Simulation summary

In3AlP3As (Amm2), -2.4% biaxial strain in the (010) plane by r2SCAN (remark: without LO-TO splitting) => highest-frequency Γ mode without LO–TO splitting 407 cm-1
Al5As2Sb3 (Imm2) by PBEsol (remark: without LO-TO splitting) => highest-frequency Γ mode without LO–TO splitting 347 cm-1
magnesium monoxide (MgO) (#186) by rigid-ion Morse (force field) (remark: without LO-TO splitting) => highest-frequency Γ mode without LO–TO splitting 719 cm-1 [experimental value: MgO (rocksalt, Fm-3m): highest zone-centre phonon = 401 cm⁻¹ (powder, IR absorption)]
K3AuO2 (Ibam) by r2SCAN (remark: without LO-TO splitting) => highest-frequency Γ mode without LO–TO splitting 496 cm-1
elemental gallium (Ga) (#63) by r2SCAN (remark: without LO-TO splitting) => highest-frequency Γ mode without LO–TO splitting 192 cm-1 [experimental value: Ga (Cmce): highest zone-centre phonon = 246 cm⁻¹ (Raman scattering)]
Na2HfI6 (R-3) by PET-OMat-S+D3(BJ) (machine-learned potential) (remark: without LO-TO splitting) => highest-frequency Γ mode without LO–TO splitting 167 cm-1
AgScSeTe (#166) by PBEsol (remark: without LO-TO splitting) => highest-frequency Γ mode without LO–TO splitting 223 cm-1
Cu2ZnSnSeTe3 (Cm), +3% biaxial strain in the (001) plane by PBEsol (remark: without LO-TO splitting) => highest-frequency Γ mode without LO–TO splitting 193 cm-1
SnGeSe4 (C2/m), -1.5% biaxial strain in the (100) plane by BEEF-vdW (remark: without LO-TO splitting) => highest-frequency Γ mode without LO–TO splitting 266 cm-1
H<sub>4</sub>PtSr<sub>2</sub> (#139), +2% biaxial strain in the (001) plane by r2SCAN (remark: without LO-TO splitting) => highest-frequency Γ mode without LO–TO splitting 2065 cm-1
Au<sub>2</sub>K<sub>3</sub>RbSb<sub>2</sub> (#6) by MACE-MPA-0 (machine-learned potential) (remark: without LO-TO splitting) => highest-frequency Γ mode without LO–TO splitting 177 cm-1
Ta<sub>4</sub>Ti (#166), -3.6% biaxial strain in the (0001) plane by EAM (force field) (remark: without LO-TO splitting) => highest-frequency Γ mode without LO–TO splitting 257 cm-1
HfK<sub>2</sub>O<sub>6</sub>W (#225) by r2SCAN (remark: without LO-TO splitting) => highest-frequency Γ mode without LO–TO splitting 926 cm-1
Co<sub>2</sub>MnPt (#123) by r2SCAN (remark: without LO-TO splitting) => highest-frequency Γ mode without LO–TO splitting 270 cm-1
Ba5 S1 Se1 Te3 (Cm) by SevenNet-0 (machine-learned potential) (remark: without LO-TO splitting) => highest-frequency Γ mode without LO–TO splitting 153 cm-1
HgPbSTe (#8) by PBEsol (remark: without LO-TO splitting) => highest-frequency Γ mode without LO–TO splitting 294 cm-1
As<sub>2</sub>Ga<sub>3</sub>InP<sub>2</sub> (#38) by PBEsol (remark: without LO-TO splitting) => highest-frequency Γ mode without LO–TO splitting 338 cm-1
ordered Mg<sub>0.75</sub>Cd<sub>0.25</sub>Te (#215) by HSE06 (remark: without LO-TO splitting) => highest-frequency Γ mode without LO–TO splitting 269 cm-1
CuPSr (#194) by r2SCAN (remark: without LO-TO splitting) => highest-frequency Γ mode without LO–TO splitting 263 cm-1
HfSiTi (#129) by HISS (remark: without LO-TO splitting) => highest-frequency Γ mode without LO–TO splitting 375 cm-1
CsMg<sub>4</sub>P<sub>3</sub> (#123) by PET-OMat-S (machine-learned potential) (remark: without LO-TO splitting) => highest-frequency Γ mode without LO–TO splitting 351 cm-1
Cu<sub>3</sub>Fe<sub>2</sub> (#139) by EAM (force field) (remark: without LO-TO splitting) => highest-frequency Γ mode without LO–TO splitting 259 cm-1
F<sub>2</sub>NbS<sub>2</sub> (#2), at 1 GPa by rVV10 (remark: without LO-TO splitting) => highest-frequency Γ mode without LO–TO splitting 558 cm-1
As<sub>2</sub>GeO<sub>8</sub>Sr (#12), on the lattice of BaGeAs2O8 by r2SCAN+D3(BJ) (remark: without LO-TO splitting) => highest-frequency Γ mode without LO–TO splitting 930 cm-1
Cs2AuAlH6 (Cm) by HSE06 (remark: without LO-TO splitting) => highest-frequency Γ mode without LO–TO splitting 2060 cm-1
RbKTl2Cu4Te4 (C2/m) by SevenNet-l3i5 (machine-learned potential) (remark: without LO-TO splitting) => highest-frequency Γ mode without LO–TO splitting 176 cm-1
Li<sub>2</sub>O<sub>4</sub>PTl (#121), -1.5% uniaxial strain along [100], other dimensions held by r2SCAN (remark: without LO-TO splitting) => highest-frequency Γ mode without LO–TO splitting 991 cm-1
CsCdYF6 (No. 149), in the RbCdYF6 lattice by r2SCAN (remark: without LO-TO splitting) => highest-frequency Γ mode without LO–TO splitting 465 cm-1
B2 CuPd (#221) by LDA (remark: without LO-TO splitting) => highest-frequency Γ mode without LO–TO splitting 229 cm-1
A15 vanadium-gallium by r2SCAN (remark: without LO-TO splitting) => highest-frequency Γ mode without LO–TO splitting 266 cm-1
AlCuGa (#216) by vdW-DF3-opt2 (remark: without LO-TO splitting) => highest-frequency Γ mode without LO–TO splitting 259 cm-1
GeSi<sub>4</sub>Sn (#156) by GFN1-xTB (tight binding) (remark: without LO-TO splitting) => highest-frequency Γ mode without LO–TO splitting 474 cm-1